| formula | space group | method | volume [Å³ per atom] | measured |
|---|---|---|---|---|
| Bi15Te22 | Cm | r²SCAN+rVV10 | 37 | - |
| Mg2Cu3Si | P4132 | DFT-r2SCAN | 14 | - |
| Zr7N8 | Fmm2 | DFT-r2SCAN | 13 | - |
| Nb3N5 | Cmcm | DFT-r2SCAN | 13 | - |
| Co2Rh | I4/mmm | DFT-r2SCAN | 12 | - |
| W4ReAlSi4 | P4/nmm | DFT-r2SCAN | 14 | - |
| AlTaO4 | P-421m | DFT-r2SCAN | 10 | AlTaO4 (C2/m): volume = 11.73 Å³/atom (diffraction) |
| CsSnGeSiP3 | C2/m | r²SCAN+rVV10 | 27 | - |